{"compound": "B2NP", "space_group": "P-4m2, #115", "system": "(110) biaxial strain, ε = -3%", "method": "DFT-r2SCAN", "lowest optical phonon frequency at Γ (imaginary shown as negative) [cm-1]": 270.7}
{"compound": "Zn2Ge2P3As", "space_group": "C2, #5", "method": "DFT-PBEsol", "hole effective mass mh* harmonically averaged over directions [m_e]": 0.171, "Hill shear modulus [GPa]": 48.27, "isotropic Young's modulus in the Voigt–Reuss–Hill (VRH) scheme [GPa]": 120.4, "ν (Hill average)": 0.247, "polycrystalline P-wave velocity [km s⁻¹]": 5.629}
{"compound": "hafnium rhodium phosphide HfRhP", "space_group": "P-62m, #189", "method": "DFT (LDA)", "remark": "doubtful: it includes the strain energy of another functional's geometry", "formation energy [eV per atom]": -1.28}
{"compound": "Ti4Pt4SiGe3", "space_group": "P-43m, #215", "method": "DFT-PBEsol", "transverse elastic wave velocity in the polycrystal [km s⁻¹]": 2.603, "elastic Debye temperature θD [K]": 337.2}
{"compound": "lithium lanthanum rhodium antimonide LiLaRhSb", "space_group": "F-43m, #216", "method": "optB88-vdW", "bulk modulus B [GPa]": 87}
{"compound": "cotunnite-type calcium hydride", "method": "DFT-r2SCAN", "bulk modulus B [GPa]": 49}
{"compound": "LiCl3", "space_group": "R-3m", "method": "DD-r2SCANH", "theoretical min. direct gap [eV]": 4.457}
{"compound": "Nb3FeRh2", "space_group": "P4/mmm", "method": "HSE03", "density of states within about 0.2 eV of the Fermi energy [states/eV per atom]": 0.634, "spin polarization ratio near the Fermi energy [%]": 15.96, "largest single-site spin moment (m_max) [μ_B]": 2.940}
{"compound": "MoCu2", "space_group": "Fd-3m", "method": "DFT-r2SCAN", "intrinsic resistivity at 300 K [uOhm cm]": 29.6}
{"compound": "ZrGeO4 (zirconium germanate)", "space_group": "I41/a, #88", "system": "+4.5% (001) biaxial strain, out-of-plane dimension fixed", "method": "DFT-r2SCAN", "remark": "without LO-TO splitting", "top zone-centre optical mode [cm-1]": 699, "lab value": "unstrained ZrGeO4 (I41/a): highest zone-centre phonon 802 cm⁻¹ (powder, Raman spectroscopy)"}
{"compound": "Bi2Sb2S3Se3", "space_group": "R3m, #160", "method": "DFT-r2SCAN", "remark": "doubtful: it includes the strain energy of another functional's geometry", "formation energy [eV per atom]": -0.31}
{"compound": "MgSiO3 (magnesium metasilicate)", "space_group": "R-3, #148", "system": "at the lattice parameters of MgGeO3", "method": "DFT-HSE06", "theoretical min. direct gap [eV]": 6.538, "lab value": "unstrained MgSiO3 (enstatite, Pbca): band gap 8.8 eV (300 K, normal-incidence specular reflectance)"}
{"compound": "Nb-Mo-Ir-Pt compound Nb2Mo4IrPt", "space_group": "Pmmm, #47", "method": "DFT-PBEsol", "remark": "without LO-TO splitting", "top zone-centre optical mode [cm-1]": 333}
{"compound": "cadmium tin sulfide CdSnS2", "space_group": "P4/mmm, #123", "method": "LAK", "density of states within about 0.2 eV of the Fermi energy [states/eV per atom]": 0.135}
{"compound": "Pb5SnS5Se", "space_group": "P3m1, #156", "system": "(0001) biaxial strain, ε = +3.6%", "method": "PET-MAD-S 1.6 (machine-learned potential)", "remark": "without LO-TO splitting", "top zone-centre optical mode [cm-1]": 232}
{"compound": "MgGeAs2 (magnesium germanium arsenide)", "space_group": "I-42d, #122", "system": "pressure: 2 GPa", "method": "DFT-HSE06", "theoretical VBM–CBM gap [eV]": 1.71}
{"compound": "B19 VPt", "space_group": "Pmma", "system": "+1.6% uniaxial strain along [010]", "method": "MACE-MPA-0 (machine-learned potential)", "average volume per atom [Å³ per atom]": 14.4, "lab value": "unstrained VPt (P4/mmm): volume 14.08 Å³/atom (diffraction)"}
{"compound": "Pb2FeNbO6", "space_group": "P4/mmm", "method": "DFT-r2SCAN", "lowest optical phonon frequency at Γ (imaginary shown as negative) [cm-1]": -152.1}
{"compound": "indium aluminum arsenide In3Al4As7", "space_group": "R3m, #160", "method": "HSE12s+SOC", "theoretical min. direct gap [eV]": 1.401}
{"compound": "Rh-Pd-Al compound Rh2PdAl", "space_group": "P4/mmm, #123", "method": "PBEsol+DMFT", "theoretical VBM–CBM gap [eV]": 0.00}
{"compound": "Ni-Cu-Al compound Ni2CuAl", "space_group": "P4/mmm, #123", "method": "RPA@r2SCAN", "formation energy [eV per atom]": -0.35, "lab value": "Ni2CuAl (alloy, Pm-3m): formation enthalpy -155.6 kJ/mol (high-temperature direct reaction calorimetry)"}
{"compound": "magnesium cadmium selenide MgCd2Se3", "space_group": "P63mc, #186", "method": "evGW0@PBEsol", "theoretical min. direct gap [eV]": 2.019}
{"compound": "Ti3NbCN3", "space_group": "P4/mmm, #123", "system": "at the lattice parameters of Ti3HfCN3", "method": "DFT-PBEsol", "density of states within about 0.2 eV of the Fermi energy [states/eV per atom]": 0.401}
{"compound": "Sr4As2ClBr", "space_group": "P2/m, #10", "system": "(100) biaxial strain, ε = +2%", "method": "DFT-r2SCAN", "lattice parameter a [Å]": 7.616, "b [Å]": 4.624, "lattice parameter c [Å]": 8.010, "calculated density [g/cm3]": 3.870, "avg. NN distance rNN [Å]": 3.147, "distance from chlorine to the closest atom in its first coordination shell [Å]": 3.334}
{"compound": "delafossite silver aluminate", "space_group": "R-3m, #166", "system": "(0001) biaxial strain, ε = +0.8%", "method": "rVV10", "theoretical VBM–CBM gap [eV]": 1.37, "lab value": "unstrained AgAlO2 (R-3m): optical gap 3.6 eV (powder, diffuse reflectance)"}
{"compound": "Li2CdGeSe2Te2", "space_group": "Fmm2, #42", "method": "DFT-HSE06", "theoretical min. direct gap [eV]": 1.424}
{"compound": "B2 CoGa", "space_group": "Pm-3m, #221", "method": "WC", "average volume per atom [Å³ per atom]": 11.7, "lab value": "volume 11.98 Å³/atom (diffraction)"}
{"compound": "Ga4C3", "space_group": "R-3m", "system": "-1.6% biaxial strain in the (0001) plane", "method": "GW (G0W0 from r2SCAN)", "theoretical min. direct gap [eV]": 2.155}
{"compound": "scandium gold oxide ScAuO2", "space_group": "P63/mmc, #194", "method": "DFT-r2SCAN", "lowest optical phonon frequency at Γ (imaginary shown as negative) [cm-1]": 45.72, "direction-averaged optical dielectric constant": 6.613, "directionally averaged long-wavelength refractive index": 2.571}
{"compound": "indium tantalum fluoride InTaF6", "space_group": "Fm-3m, #225", "method": "DFT-PBEsol", "formation energy [eV per atom]": -2.89}
{"compound": "zinc-blende indium antimonide", "space_group": "F-43m, #216", "system": "(001) biaxial strain, ε = +3%", "method": "DFT-r2SCAN", "calculated density [g/cm3]": 5.427, "avg. NN distance rNN [Å]": 2.867, "distance from indium to the closest atom in its first coordination shell [Å]": 2.867, "longest In bond length in the first coordination shell [Å]": 2.867, "relative change in the (001) interplanar spacing [%]": -3.216, "lab value": "unstrained InSb (zincblende, F-43m): density 5780 kg/m³, or 5.78 g/cm³ (298 K)"}
{"compound": "La-Au-Ga compound La3AuGa2", "space_group": "P4/mmm, #123", "method": "DFT-r2SCAN", "calculated density [g/cm3]": 7.760, "avg. NN distance rNN [Å]": 3.262, "lattice parameter a [Å]": 3.699, "mean distance d_avg of the 14 nearest atoms from the Ga site [Å]": 3.491}